Relaxed structures from a DFT study of O on S's site in Sb2S3 (Pnma)

They can include metastable forms and reference structures, such as a clean host or a free molecule. Learned potentials proposed many of the starting structures, and made any amorphous part.

A periodic cell (OS35Sb24), relaxed in r2SCAN+rVV10:
60
Lattice="0 0 -11.2231 0 -11.4668 0 -11.522 0 0" pbc="T T T"
Sb -9.549 -6.925 -10.49
Sb -5.755 -6.945 -10.486
Sb -1.961 -6.922 -10.492
S -9.615 -1.428 -10.166
S -5.785 -1.445 -10.151
S -1.953 -1.425 -10.166
S -5.763 -9.236 -9.552
S -9.593 -9.18 -9.493
S -1.923 -9.179 -9.494
Sb -7.705 -2.558 -8.899
Sb -3.854 -2.553 -8.898
Sb -0.019 -2.49 -8.891
S -11.52 -6.26 -8.726
S -7.668 -6.289 -8.715
S -3.848 -6.282 -8.719
S -7.705 -0.547 -7.361
S -3.84 -0.544 -7.358
S -0.011 -0.484 -7.359
Sb -11.514 -8.28 -7.304
Sb -7.668 -8.323 -7.171
Sb -3.822 -8.312 -7.169
S -9.612 -3.422 -6.591
S -5.762 -3.443 -6.604
S -1.914 -3.419 -6.588
S -9.602 -7.247 -5.936
S -5.743 -7.189 -5.925
S -1.89 -7.228 -5.936
Sb -9.597 -1.16 -5.603
Sb -5.776 -1.169 -5.605
Sb -1.946 -1.156 -5.601
Sb -7.665 -4.561 -4.86
Sb -3.839 -4.557 -4.861
Sb -11.515 -4.564 -4.825
S -7.739 -10.041 -4.604
S -3.826 -10.033 -4.598
O -0.02 -9.533 -4.147
S -7.691 -2.291 -3.876
S -3.842 -2.288 -3.874
S -0.001 -2.316 -3.817
Sb -5.784 -8.967 -3.397
Sb -9.793 -8.899 -3.336
Sb -1.761 -8.898 -3.331
S -9.588 -5.217 -3.094
S -5.755 -5.202 -3.106
S -1.924 -5.213 -3.094
S -9.658 -10.963 -1.859
S -5.767 -10.97 -1.814
S -1.871 -10.956 -1.847
Sb -9.591 -3.2 -1.567
Sb -5.75 -3.2 -1.556
Sb -1.902 -3.196 -1.57
S -7.694 -8.014 -1.034
S -3.826 -8.017 -1.035
S 0 -8.033 -1.035
S -11.504 -4.29 -0.301
S -7.657 -4.309 -0.3
S -3.831 -4.301 -0.302
Sb -7.69 -10.293 -0.09
Sb -3.846 -10.29 -0.079
Sb 0 -10.327 -0.091

A periodic cell (OS35Sb24, charge +2), relaxed in r2SCAN+rVV10 with forces of up to 0.11 eV/Å left:
60
Lattice="0 0 -11.2231 0 -11.4668 0 -11.522 0 0" pbc="T T T"
Sb -1.912 -6.927 -10.464
Sb -9.609 -6.876 -10.447
Sb -5.676 -6.833 -10.239
S -9.578 -1.416 -10.2
S -5.781 -1.396 -10.174
S -1.923 -1.402 -10.185
S -5.79 -9.253 -9.653
S -9.562 -9.161 -9.463
S -1.923 -9.215 -9.512
Sb -11.521 -2.474 -8.906
Sb -7.683 -2.519 -8.922
Sb -3.82 -2.507 -8.909
S -0.001 -6.29 -8.715
S -3.777 -6.363 -8.558
S -7.61 -6.296 -8.639
Sb -11.294 -8.468 -7.516
S -11.49 -0.489 -7.356
S -7.686 -0.542 -7.322
S -3.827 -0.526 -7.335
Sb -3.874 -8.516 -7.073
Sb -7.622 -8.354 -7.091
S -5.733 -3.456 -6.582
S -9.596 -3.446 -6.582
S -1.889 -3.411 -6.643
S -9.588 -7.304 -6.016
S -1.744 -7.576 -5.886
S -5.694 -7.205 -5.877
Sb -9.574 -1.193 -5.586
Sb -5.762 -1.203 -5.576
Sb -1.91 -1.182 -5.611
O -1.102 -8.837 -5.047
Sb -7.657 -4.571 -4.885
Sb -11.491 -4.61 -4.836
Sb -3.84 -4.565 -4.847
S -7.688 -9.921 -4.499
S -3.893 -9.935 -4.498
S -7.672 -2.321 -3.866
S -3.804 -2.309 -3.858
S -11.512 -2.375 -3.825
Sb -5.79 -8.791 -3.348
Sb -2.126 -8.705 -3.116
S -9.57 -5.275 -3.113
S -1.906 -5.256 -3.081
S -5.725 -5.21 -3.114
Sb -9.467 -8.836 -3.026
S -1.792 -10.886 -1.955
S -9.668 -11.01 -1.876
S -5.759 -10.926 -1.843
Sb -9.565 -3.261 -1.556
Sb -1.879 -3.252 -1.573
Sb -5.722 -3.228 -1.537
S -7.829 -8.087 -1.193
S -11.497 -7.985 -0.959
S -3.852 -8.015 -1.008
S -11.472 -4.33 -0.277
S -7.629 -4.344 -0.284
S -3.813 -4.32 -0.261
Sb -7.628 -10.408 -0.162
Sb -0.048 -10.317 -0.083
Sb -3.888 -10.29 -0.047

A periodic cell (OS35Sb24, charge -2), relaxed in r2SCAN+rVV10 with forces of up to 0.27 eV/Å left:
60
Lattice="0 0 -11.2231 0 -11.4668 0 -11.522 0 0" pbc="T T T"
Sb -7.676 -10.254 -11.218
Sb -9.611 -6.906 -10.429
Sb -5.775 -6.921 -10.412
Sb -2.006 -6.906 -10.402
S -1.903 -1.453 -10.148
S -9.605 -1.436 -10.132
S -5.74 -1.436 -10.131
S -5.708 -9.208 -9.43
S -1.926 -9.158 -9.395
S -9.575 -9.149 -9.386
Sb -11.521 -2.542 -8.868
Sb -7.655 -2.532 -8.89
Sb -3.808 -2.516 -8.821
S -11.517 -6.256 -8.656
S -7.654 -6.26 -8.633
S -3.841 -6.262 -8.611
S -11.48 -0.502 -7.394
S -7.634 -0.511 -7.36
S -3.786 -0.458 -7.373
Sb -11.508 -8.316 -7.274
Sb -7.697 -8.29 -7.13
Sb -3.856 -8.348 -7.111
S -1.879 -3.51 -6.616
S -9.559 -3.389 -6.61
S -5.684 -3.397 -6.626
S -1.831 -7.263 -5.876
S -9.612 -7.199 -5.898
S -5.759 -7.173 -5.863
Sb -9.449 -1.145 -5.591
Sb -5.594 -1.108 -5.579
Sb -1.724 -0.849 -5.567
O -1.031 -10.409 -5.155
Sb -3.757 -4.476 -4.975
Sb -0.033 -4.466 -4.938
Sb -7.639 -4.575 -4.78
S -4.109 -10.06 -4.655
S -7.865 -10.004 -4.528
S -7.653 -2.272 -3.867
S -11.462 -2.256 -3.819
S -3.851 -2.3 -3.81
Sb -1.455 -9.139 -3.714
Sb -5.881 -8.916 -3.429
Sb -9.825 -8.774 -3.239
S -1.876 -5.191 -3.154
S -9.536 -5.204 -3.089
S -5.757 -5.211 -3.094
S -1.799 -10.98 -1.822
S -9.648 -10.855 -1.78
S -5.785 -10.912 -1.756
Sb -9.532 -3.217 -1.565
Sb -5.695 -3.22 -1.583
Sb -1.857 -3.199 -1.619
S -3.81 -7.965 -0.969
S -11.504 -7.978 -0.893
S -7.651 -7.972 -0.881
S -11.466 -4.303 -0.324
S -7.619 -4.304 -0.251
S -3.776 -4.302 -0.323
Sb -0.014 -10.314 -0.067
Sb -3.828 -10.249 -0.113

A periodic cell (OS35Sb24, charge -1, atomic moments summing to 0.5 μB), relaxed in r2SCAN+rVV10 with forces of up to 0.21 eV/Å left:
60
Lattice="0 0 -11.2231 0 -11.4668 0 -11.522 0 0" pbc="T T T"
Sb -7.67 -10.277 -11.211
Sb -9.641 -6.919 -10.456
Sb -1.951 -6.919 -10.486
Sb -5.774 -6.901 -10.449
S -9.608 -1.427 -10.125
S -5.751 -1.408 -10.139
S -1.897 -1.422 -10.135
S -5.74 -9.193 -9.498
S -9.585 -9.163 -9.417
S -1.922 -9.155 -9.434
Sb -7.659 -2.52 -8.9
Sb -3.808 -2.462 -8.811
Sb -0.004 -2.525 -8.847
S -0.004 -6.263 -8.683
S -7.652 -6.249 -8.679
S -3.865 -6.24 -8.698
S -11.469 -0.482 -7.357
S -3.803 -0.429 -7.353
Sb -11.514 -8.318 -7.286
S -7.628 -0.506 -7.344
Sb -7.678 -8.254 -7.157
Sb -3.867 -8.271 -7.196
S -1.881 -3.469 -6.598
S -9.561 -3.381 -6.601
S -5.691 -3.399 -6.609
S -1.898 -7.253 -5.924
S -9.613 -7.206 -5.926
S -5.744 -7.155 -5.874
Sb -5.631 -1.155 -5.587
Sb -9.461 -1.145 -5.579
Sb -1.705 -0.866 -5.528
O -0.946 -10.416 -4.991
Sb -0.03 -4.47 -4.951
Sb -3.752 -4.478 -4.933
Sb -7.644 -4.58 -4.768
S -4.006 -10.008 -4.564
S -7.707 -9.963 -4.49
S -7.652 -2.279 -3.853
S -11.464 -2.255 -3.838
S -3.844 -2.298 -3.785
Sb -1.766 -9.203 -3.698
Sb -9.666 -8.923 -3.286
Sb -5.803 -8.841 -3.275
S -9.543 -5.219 -3.087
S -5.754 -5.206 -3.083
S -1.872 -5.193 -3.146
S -1.871 -11.006 -1.804
S -9.632 -10.941 -1.781
S -5.767 -10.908 -1.751
Sb -5.694 -3.201 -1.581
Sb -1.865 -3.208 -1.603
Sb -9.537 -3.24 -1.546
S -7.713 -8.019 -0.982
S -3.788 -8.007 -1.003
S -11.514 -7.999 -0.94
S -11.472 -4.314 -0.298
S -3.782 -4.289 -0.314
S -7.62 -4.29 -0.243
Sb -3.838 -10.279 -0.066
Sb -0.025 -10.317 -0.074

A periodic cell (OS35Sb24, charge +1, atomic moments summing to 0.5 μB), relaxed in r2SCAN+rVV10 with forces of up to 0.11 eV/Å left:
60
Lattice="0 0 -11.2231 0 -11.4668 0 -11.522 0 0" pbc="T T T"
Sb -9.581 -6.905 -10.524
Sb -5.793 -6.919 -10.381
Sb -1.926 -6.906 -10.407
S -9.574 -1.434 -10.163
S -5.753 -1.437 -10.152
S -1.915 -1.406 -10.163
S -5.684 -9.261 -9.512
S -1.905 -9.211 -9.503
S -9.616 -9.139 -9.422
Sb -7.672 -2.558 -8.906
Sb -11.511 -2.496 -8.898
Sb -3.807 -2.54 -8.9
S -7.63 -6.29 -8.674
S -0.022 -6.263 -8.699
S -3.748 -6.332 -8.551
Sb -11.352 -8.426 -7.517
S -7.666 -0.568 -7.34
S -11.483 -0.498 -7.345
S -3.812 -0.539 -7.339
Sb -3.861 -8.433 -7.165
Sb -7.622 -8.335 -7.165
S -9.578 -3.459 -6.581
S -5.72 -3.476 -6.58
S -1.875 -3.403 -6.599
S -9.573 -7.307 -6.001
S -1.786 -7.52 -5.856
S -5.725 -7.223 -5.89
Sb -9.558 -1.204 -5.591
Sb -5.746 -1.217 -5.588
Sb -1.901 -1.159 -5.6
O -1.151 -8.831 -5.054
Sb -7.644 -4.583 -4.854
Sb -11.475 -4.589 -4.801
Sb -3.813 -4.568 -4.833
S -7.667 -10.069 -4.607
S -3.965 -9.95 -4.444
S -7.654 -2.321 -3.86
S -11.488 -2.34 -3.809
S -3.8 -2.309 -3.848
Sb -9.669 -9.054 -3.512
Sb -5.89 -8.835 -3.347
Sb -2.173 -8.718 -3.152
S -9.562 -5.251 -3.084
S -5.707 -5.213 -3.096
S -1.886 -5.224 -3.06
S -1.757 -10.883 -2.001
S -9.554 -10.972 -1.832
S -5.826 -10.91 -1.775
Sb -9.555 -3.226 -1.555
Sb -5.706 -3.218 -1.531
Sb -1.873 -3.213 -1.546
S -11.474 -7.976 -1.007
S -3.883 -8.023 -0.997
S -7.687 -7.984 -0.896
S -11.465 -4.3 -0.275
S -7.615 -4.337 -0.285
S -3.793 -4.314 -0.264
Sb -0.01 -10.296 -0.174
Sb -7.686 -10.341 -0.099
Sb -3.912 -10.268 -0.005

A periodic cell (OS35Sb24), relaxed in r2SCAN+rVV10 with forces of up to 0.15 eV/Å left:
60
Lattice="0 0 -11.2231 0 -11.4668 0 -11.522 0 0" pbc="T T T"
Sb -11.516 -10.224 -11.095
Sb -9.906 -7.139 -10.658
Sb -1.948 -6.987 -10.451
Sb -5.894 -6.906 -10.508
S -9.588 -1.462 -10.185
S -5.753 -1.433 -10.192
S -1.911 -1.441 -10.181
S -5.758 -9.171 -9.519
S -9.525 -9.241 -9.396
S -1.991 -9.233 -9.446
Sb -11.509 -2.556 -8.912
Sb -7.665 -2.551 -8.924
Sb -3.824 -2.536 -8.932
S -3.787 -6.257 -8.782
S -0.034 -6.31 -8.755
S -7.723 -6.235 -8.808
S -11.495 -0.536 -7.407
S -7.651 -0.526 -7.4
S -3.821 -0.522 -7.391
Sb -7.641 -8.196 -7.272
Sb -11.499 -8.298 -7.161
Sb -3.83 -8.237 -7.187
S -9.564 -3.441 -6.637
S -5.727 -3.425 -6.609
S -1.884 -3.437 -6.636
S -9.586 -7.154 -5.96
S -5.717 -7.102 -5.955
S -1.887 -7.172 -5.915
Sb -9.568 -1.173 -5.655
Sb -5.73 -1.159 -5.638
Sb -1.89 -1.173 -5.646
Sb -11.478 -4.539 -4.88
Sb -7.632 -4.542 -4.87
Sb -3.798 -4.54 -4.864
S -0.012 -10.053 -4.617
S -7.761 -9.98 -4.526
S -3.779 -9.953 -4.507
S -11.487 -2.275 -3.895
S -7.649 -2.277 -3.885
S -3.805 -2.267 -3.89
Sb -9.656 -8.92 -3.337
Sb -1.881 -8.874 -3.301
Sb -5.782 -8.894 -3.213
S -9.561 -5.19 -3.124
S -5.714 -5.193 -3.12
S -1.878 -5.18 -3.121
S -5.767 -10.98 -1.821
S -9.679 -10.875 -1.72
S -1.801 -10.85 -1.723
Sb -9.553 -3.188 -1.589
Sb -5.708 -3.187 -1.578
Sb -1.865 -3.178 -1.585
S -7.672 -8.07 -1.053
S -3.867 -8.068 -1.093
O -11.427 -8.263 -0.379
S -11.469 -4.305 -0.338
S -7.622 -4.298 -0.334
S -3.774 -4.288 -0.324
Sb -3.84 -10.304 -0.062
Sb -7.683 -10.329 -0.036

A periodic cell (OS35Sb24, charge +2), relaxed in r2SCAN+rVV10 with forces of up to 0.29 eV/Å left:
60
Lattice="0 0 -11.2231 0 -11.4668 0 -11.522 0 0" pbc="T T T"
Sb -7.841 -10.243 -11.113
Sb -0.336 -10.631 -10.98
Sb -5.803 -6.938 -10.61
Sb -9.636 -6.958 -10.389
Sb -1.912 -6.828 -10.347
S -9.571 -1.456 -10.188
S -1.934 -1.468 -10.182
S -5.762 -1.43 -10.199
S -1.9 -9.201 -9.556
S -9.664 -9.243 -9.425
S -5.783 -9.13 -9.432
Sb -11.496 -2.551 -8.893
Sb -7.667 -2.538 -8.908
Sb -3.88 -2.515 -8.875
S -7.834 -6.271 -8.77
S -3.695 -6.268 -8.722
S -0.031 -6.247 -8.626
S -11.511 -0.515 -7.412
S -7.652 -0.506 -7.401
S -3.822 -0.49 -7.383
Sb -7.634 -8.352 -7.298
Sb -3.826 -8.294 -7.124
Sb -0.062 -8.32 -7.149
S -9.575 -3.418 -6.661
S -5.715 -3.395 -6.63
S -1.896 -3.414 -6.631
S -5.759 -7.12 -6.078
S -9.601 -7.196 -5.975
S -1.909 -7.195 -5.834
Sb -9.577 -1.162 -5.669
Sb -1.906 -1.159 -5.632
Sb -5.739 -1.144 -5.627
Sb -11.506 -4.505 -4.88
Sb -7.65 -4.518 -4.852
Sb -3.805 -4.523 -4.865
S -0.005 -10.007 -4.594
S -7.76 -9.964 -4.541
S -3.797 -9.917 -4.473
S -11.498 -2.25 -3.892
S -7.644 -2.255 -3.894
S -3.817 -2.261 -3.88
Sb -9.627 -8.608 -3.675
Sb -1.864 -8.881 -3.267
Sb -5.786 -8.865 -3.182
S -9.562 -5.158 -3.131
S -5.733 -5.208 -3.127
S -1.882 -5.182 -3.134
S -5.874 -10.944 -1.802
S -1.996 -10.96 -1.716
S -9.868 -10.407 -1.657
Sb -9.555 -3.178 -1.555
Sb -5.714 -3.223 -1.558
Sb -1.872 -3.185 -1.597
O -10.928 -9.234 -1.04
S -3.939 -8.043 -1.022
S -7.674 -7.97 -0.914
S -11.465 -4.286 -0.329
S -7.646 -4.321 -0.308
S -3.767 -4.312 -0.316
Sb -4.029 -10.352 -0.087

A periodic cell (OS35Sb24, charge -2), relaxed in r2SCAN+rVV10 with forces of up to 0.15 eV/Å left:
60
Lattice="0 0 -11.2231 0 -11.4668 0 -11.522 0 0" pbc="T T T"
Sb -0.034 -10.232 -10.931
Sb -1.751 -7.108 -10.485
Sb -5.75 -6.928 -10.459
Sb -9.687 -7.05 -10.434
S -9.608 -1.5 -10.199
S -5.783 -1.491 -10.206
S -1.95 -1.514 -10.206
S -5.768 -9.208 -9.5
S -9.496 -9.256 -9.339
S -2.044 -9.234 -9.258
Sb -0.013 -2.595 -8.951
Sb -7.678 -2.589 -8.907
Sb -3.872 -2.597 -8.909
S -7.742 -6.279 -8.751
S -11.502 -6.265 -8.653
S -3.82 -6.262 -8.728
S -0.01 -0.565 -7.459
S -3.85 -0.533 -7.46
S -7.686 -0.532 -7.449
Sb -11.514 -8.286 -7.151
Sb -3.855 -8.266 -7.184
Sb -7.672 -8.291 -7.096
S -9.592 -3.435 -6.674
S -1.93 -3.435 -6.681
S -5.755 -3.409 -6.644
S -9.606 -7.173 -5.876
S -1.892 -7.193 -5.894
S -5.789 -7.101 -5.894
Sb -9.591 -1.17 -5.68
Sb -1.953 -1.166 -5.694
Sb -5.769 -0.936 -5.619
Sb -7.61 -4.492 -4.961
Sb -3.878 -4.498 -4.952
Sb -11.508 -4.57 -4.858
S -7.567 -10.161 -4.733
S -3.96 -10.163 -4.742
S -0.019 -10.142 -4.692
S -11.519 -2.283 -3.929
S -3.823 -2.254 -3.916
S -7.693 -2.246 -3.918
Sb -5.758 -9.045 -3.535
Sb -10.082 -8.779 -3.189
Sb -1.54 -8.814 -3.229
S -9.586 -5.177 -3.159
S -5.751 -5.154 -3.176
S -1.91 -5.193 -3.156
S -5.754 -10.992 -1.809
S -1.754 -10.808 -1.652
S -9.827 -10.762 -1.628
Sb -9.578 -3.19 -1.617
Sb -5.737 -3.172 -1.602
Sb -1.892 -3.2 -1.615
S -7.696 -8.012 -0.988
S -3.802 -8.026 -0.98
S -11.486 -4.327 -0.368
S -7.655 -4.32 -0.385
S -3.816 -4.317 -0.379
Sb -7.682 -10.264 -0.069
Sb -3.876 -10.3 -0.103
O -0.061 -8.238 -0.115

A periodic cell (OS35Sb24), relaxed in r2SCAN+rVV10 with forces of up to 0.17 eV/Å left:
60
Lattice="0 0 -11.2231 0 -11.4668 0 -11.522 0 0" pbc="T T T"
Sb -5.673 -6.871 -10.465
Sb -9.603 -7.005 -10.403
Sb -1.688 -6.967 -10.303
S -9.616 -1.432 -10.172
S -5.778 -1.421 -10.166
S -1.93 -1.435 -10.17
S -1.966 -9.279 -9.461
S -5.756 -9.164 -9.514
S -9.59 -9.268 -9.437
O -0.047 -6.852 -8.95
Sb -7.689 -2.512 -8.89
Sb -3.853 -2.511 -8.889
Sb -0.007 -2.494 -8.881
S -7.644 -6.249 -8.736
S -3.834 -6.229 -8.706
Sb -0.004 -8.234 -7.402
S -7.682 -0.505 -7.365
S -3.846 -0.501 -7.366
S 0.001 -0.497 -7.365
Sb -7.676 -8.228 -7.176
Sb -3.831 -8.217 -7.172
S -9.589 -3.412 -6.601
S -5.75 -3.413 -6.605
S -1.918 -3.406 -6.606
S -9.655 -7.083 -6.094
S -1.866 -7.088 -6.063
S -5.76 -7.132 -5.89
Sb -9.599 -1.15 -5.602
Sb -5.754 -1.147 -5.615
Sb -1.91 -1.149 -5.6
Sb -11.507 -4.549 -4.86
Sb -7.664 -4.544 -4.862
Sb -3.821 -4.545 -4.864
S -3.873 -9.957 -4.55
S -0.029 -10.025 -4.58
S -7.71 -9.947 -4.586
S -7.684 -2.283 -3.862
S -3.828 -2.28 -3.865
S -0.001 -2.28 -3.873
Sb -9.648 -8.934 -3.311
Sb -5.771 -8.854 -3.313
Sb -1.912 -8.932 -3.263
S -9.592 -5.217 -3.119
S -5.744 -5.185 -3.109
S -1.903 -5.22 -3.119
S -1.935 -10.962 -1.795
S -9.606 -10.949 -1.799
S -5.814 -10.884 -1.799
Sb -9.588 -3.23 -1.561
Sb -5.738 -3.185 -1.571
Sb -1.893 -3.237 -1.556
S -0.004 -8.077 -0.983
S -3.783 -7.994 -0.987
S -7.782 -7.976 -0.934
S -11.496 -4.345 -0.29
S -7.651 -4.291 -0.304
S -3.827 -4.299 -0.302
Sb -0.028 -10.375 -0.048
Sb -7.694 -10.289 -0.02
Sb -3.892 -10.26 -0.014

A periodic cell (OS35Sb24, charge +2), relaxed in r2SCAN+rVV10 with forces of up to 0.41 eV/Å left:
60
Lattice="0 0 -11.2231 0 -11.4668 0 -11.522 0 0" pbc="T T T"
Sb -3.828 -10.286 -11.109
Sb -9.171 -6.595 -10.657
Sb -1.721 -7.131 -10.549
Sb -5.503 -6.762 -10.367
S -5.866 -1.392 -10.167
S -2.003 -1.417 -10.196
S -9.705 -1.381 -10.133
S -1.868 -9.349 -9.486
S -5.67 -9.084 -9.473
S -9.889 -8.74 -9.389
O -10.996 -7.542 -8.893
Sb -7.768 -2.486 -8.863
Sb -3.946 -2.497 -8.921
Sb -0.085 -2.535 -8.939
S -7.57 -6.171 -8.706
S -3.72 -6.221 -8.677
S -3.902 -0.51 -7.361
Sb -7.705 -8.295 -7.266
Sb -3.759 -8.286 -7.25
S -0.103 -0.563 -7.335
S -7.753 -0.494 -7.329
Sb -11.462 -8.557 -6.962
S -2.015 -3.452 -6.56
S -9.659 -3.444 -6.6
S -5.812 -3.437 -6.607
S -1.746 -7.105 -6.122
S -9.602 -7.183 -5.984
S -5.725 -7.214 -5.968
Sb -9.677 -1.207 -5.576
Sb -5.845 -1.179 -5.608
Sb -1.994 -1.179 -5.636
Sb -7.775 -4.548 -4.865
Sb -3.917 -4.565 -4.848
Sb -0.088 -4.551 -4.83
S -7.655 -9.958 -4.631
S -11.515 -10.023 -4.48
S -3.853 -10.001 -4.538
S -7.748 -2.293 -3.862
S -3.954 -2.342 -3.772
S -0.062 -2.292 -3.829
Sb -5.737 -8.74 -3.557
Sb -9.564 -8.849 -3.347
Sb -1.9 -8.897 -3.198
S -9.652 -5.203 -3.088
S -5.846 -5.24 -3.102
S -1.965 -5.237 -3.098
S -1.938 -10.956 -1.773
S -9.491 -10.901 -1.849
S -5.793 -10.757 -1.749
Sb -9.675 -3.194 -1.567
Sb -5.755 -3.225 -1.643
Sb -1.945 -3.213 -1.583
S -11.513 -8.078 -1.092
S -7.648 -7.832 -1.013
S -3.645 -7.932 -0.862
S -3.868 -4.291 -0.309
S -0.037 -4.302 -0.284
Sb -7.614 -10.184 -0.173
S -7.771 -4.295 -0.248
Sb -11.503 -10.368 -0.11

A periodic cell (OS35Sb24, charge -2), relaxed in r2SCAN+rVV10 with forces of up to 0.14 eV/Å left:
60
Lattice="0 0 -11.2231 0 -11.4668 0 -11.522 0 0" pbc="T T T"
Sb -3.848 -10.528 -11.176
Sb -2.151 -6.97 -10.572
Sb -5.893 -6.9 -10.516
S -9.574 -1.227 -10.37
S -2.124 -1.247 -10.368
Sb -9.842 -6.852 -10.192
S -5.693 -1.278 -10.241
S -9.599 -9.225 -9.506
S -5.838 -9.147 -9.489
S -1.938 -9.167 -9.434
Sb -11.1 -2.767 -9.138
Sb -8.046 -2.714 -9.068
Sb -3.85 -2.466 -9.139
O -11.299 -6.716 -8.777
S -3.94 -6.238 -8.771
S -7.75 -6.226 -8.673
Sb -11.478 -8.179 -7.392
S -7.762 -0.634 -7.364
S -11.37 -0.652 -7.345
S -3.806 -0.539 -7.348
Sb -3.811 -8.229 -7.218
Sb -7.666 -8.237 -7.124
S -5.759 -3.516 -6.528
S -1.845 -3.519 -6.519
S -9.533 -3.517 -6.278
S -1.859 -7.052 -6.118
S -9.61 -7.112 -5.953
S -5.735 -7.116 -5.913
Sb -5.723 -1.208 -5.711
Sb -1.831 -1.219 -5.674
Sb -9.573 -1.136 -5.605
Sb -3.77 -4.54 -4.795
Sb -11.488 -4.57 -4.749
Sb -7.605 -4.563 -4.731
S -3.869 -9.938 -4.604
S -0.068 -9.954 -4.546
S -7.705 -9.921 -4.548
S -3.8 -2.261 -3.847
S -7.582 -2.331 -3.658
S -0.014 -2.312 -3.728
Sb -5.774 -8.859 -3.31
Sb -1.962 -8.872 -3.268
Sb -9.681 -8.833 -3.293
S -9.571 -5.256 -2.983
S -5.654 -5.195 -2.962
S -1.912 -5.203 -2.974
S -9.622 -10.877 -1.819
S -5.734 -10.9 -1.808
S -1.977 -10.913 -1.81
Sb -9.557 -3.149 -1.668
Sb -5.71 -3.108 -1.561
Sb -1.922 -3.116 -1.521
S -7.737 -7.966 -1.033
S -0.048 -8.007 -1.05
S -3.838 -7.932 -0.937
S -7.663 -4.206 -0.266
S -3.786 -4.266 -0.202
S -11.452 -4.225 -0.245
Sb -0.001 -10.263 -0.064
Sb -7.674 -10.216 -0.04

A periodic cell (OS35Sb24, charge +2), relaxed in r2SCAN+rVV10 with forces of up to 0.17 eV/Å left:
60
Lattice="0 0 -11.2231 0 -11.4668 0 -11.522 0 0" pbc="T T T"
Sb -0.001 -10.254 -11.166
S -11.491 -4.375 -11.059
Sb -9.548 -6.868 -10.783
Sb -1.97 -6.867 -10.788
Sb -5.759 -6.8 -10.364
S -5.792 -1.391 -10.163
O -11.505 -5.742 -10.085
S -9.622 -1.391 -10.045
S -1.933 -1.387 -10.046
S -9.69 -9.012 -9.573
S -1.836 -9.013 -9.569
S -5.767 -9.114 -9.508
Sb -7.694 -2.531 -8.921
Sb -3.867 -2.52 -8.917
S -7.708 -6.198 -8.769
S -3.816 -6.202 -8.783
Sb -0.024 -2.572 -8.832
Sb -7.692 -8.234 -7.28
Sb -3.789 -8.243 -7.292
S -7.638 -0.549 -7.302
S -3.906 -0.542 -7.308
S -0.003 -0.552 -7.244
Sb -11.496 -8.649 -6.733
S -9.555 -3.485 -6.516
S -1.965 -3.485 -6.529
S -5.753 -3.505 -6.369
S -9.663 -7.124 -6.053
S -1.804 -7.11 -6.109
S -5.739 -7.187 -6
Sb -5.771 -1.133 -5.678
Sb -9.636 -1.223 -5.526
Sb -1.892 -1.232 -5.522
Sb -11.513 -4.593 -4.881
Sb -7.652 -4.641 -4.729
Sb -3.855 -4.649 -4.731
S -7.684 -10.007 -4.612
S -3.863 -10.011 -4.614
S -0.028 -10.027 -4.542
S -0.004 -2.32 -3.855
S -7.827 -2.418 -3.602
S -3.684 -2.43 -3.603
Sb -5.772 -8.908 -3.424
Sb -9.508 -8.927 -3.204
Sb -2.031 -8.929 -3.213
S -1.837 -5.35 -3.017
S -9.66 -5.346 -3.019
S -5.751 -5.232 -2.992
S -9.594 -10.976 -1.782
S -1.946 -10.965 -1.779
S -5.761 -10.899 -1.775
Sb -9.52 -3.317 -1.635
Sb -1.972 -3.312 -1.647
Sb -5.739 -3.109 -1.573
S -0.002 -8.065 -1.155
S -7.7 -8.045 -1.133
S -3.84 -8.034 -1.101
S -7.63 -4.21 -0.273
S -3.851 -4.22 -0.275
Sb -7.683 -10.288 -0.055
Sb -3.855 -10.287 -0.041

A periodic cell (OS35Sb24, charge +2), relaxed in r2SCAN+rVV10 with forces of up to 0.43 eV/Å left:
60
Lattice="0 0 -11.2231 0 -11.4668 0 -11.522 0 0" pbc="T T T"
Sb -3.833 -10.313 -11.171
Sb -9.46 -6.967 -10.578
Sb -1.994 -7.026 -10.387
Sb -5.738 -6.827 -10.415
S -9.605 -1.403 -10.201
S -5.778 -1.409 -10.2
S -1.935 -1.419 -10.213
S -5.733 -9.147 -9.485
S -1.905 -9.29 -9.431
S -9.687 -9.136 -9.425
Sb -7.688 -2.496 -8.903
Sb -3.845 -2.489 -8.905
Sb -0.006 -2.494 -8.932
S -7.65 -6.264 -8.74
S -3.863 -6.271 -8.714
O -0.849 -6.81 -7.832
S -11.513 -0.505 -7.374
S -7.683 -0.499 -7.372
S -3.844 -0.486 -7.377
Sb -3.866 -8.388 -7.295
Sb -7.659 -8.338 -7.244
Sb -11.414 -8.6 -7.083
S -9.589 -3.421 -6.63
S -5.752 -3.413 -6.634
S -1.914 -3.405 -6.645
S -1.73 -6.963 -6.436
S -9.609 -7.225 -6.061
S -5.74 -7.214 -5.98
Sb -9.59 -1.18 -5.606
Sb -5.775 -1.156 -5.62
Sb -1.937 -1.169 -5.617
Sb -11.499 -4.535 -4.861
Sb -7.668 -4.537 -4.89
Sb -3.837 -4.518 -4.896
S -7.65 -9.995 -4.601
S -3.816 -9.896 -4.591
S -11.514 -9.999 -4.503
S -11.518 -2.28 -3.864
S -7.671 -2.287 -3.882
S -3.832 -2.278 -3.879
Sb -5.754 -8.77 -3.505
Sb -9.579 -8.889 -3.299
S -1.902 -5.249 -3.157
Sb -1.87 -8.882 -3.122
S -9.585 -5.214 -3.135
S -5.74 -5.197 -3.15
S -9.531 -10.937 -1.799
S -1.937 -10.949 -1.772
S -5.748 -10.761 -1.765
Sb -1.883 -3.267 -1.58
Sb -9.598 -3.223 -1.571
Sb -5.728 -3.236 -1.569
S -11.505 -8.087 -1.074
S -3.683 -7.955 -0.886
S -7.751 -7.941 -0.921
S -11.492 -4.336 -0.303
S -7.66 -4.327 -0.302
S -3.803 -4.347 -0.304
Sb -7.634 -10.334 -0.068
Sb -11.481 -10.34 -0.032
